Computed values

[PET-OMat-S (machine-learned potential)] PbGeSe2 (P4/mmm): volume = 27 Å³/atom
[r²SCAN] Pb3ZrNb2O9 (Cmmm): volume = 14 Å³/atom
[EAM (force field)] Fe5Pt3Ni2 (P4/mmm), ε_biax = -4.5% in the (100) plane: volume = 12 Å³/atom
[PET-OMat-S+D3(BJ) (machine-learned potential)] Li2P3 (C2/m): volume = 18 Å³/atom
[PET-OMAD-S+D3(BJ) (machine-learned potential)] HfGeSiN4 (Cm), ε_biax = +2.4% in the (001) plane: volume = 11 Å³/atom
[PBEsol] anatase-type zirconia (I41/amd): volume = 14 Å³/atom; vs measured: ZrO2 (P21/c): volume = 11.72 Å³/atom (diffraction)
[PBEsol] ZnAu2Sb2 (I4/mmm): volume = 22 Å³/atom
[GFN1-xTB (tight binding)] Pb4TeSe3 (Pm-3m): volume = 27 Å³/atom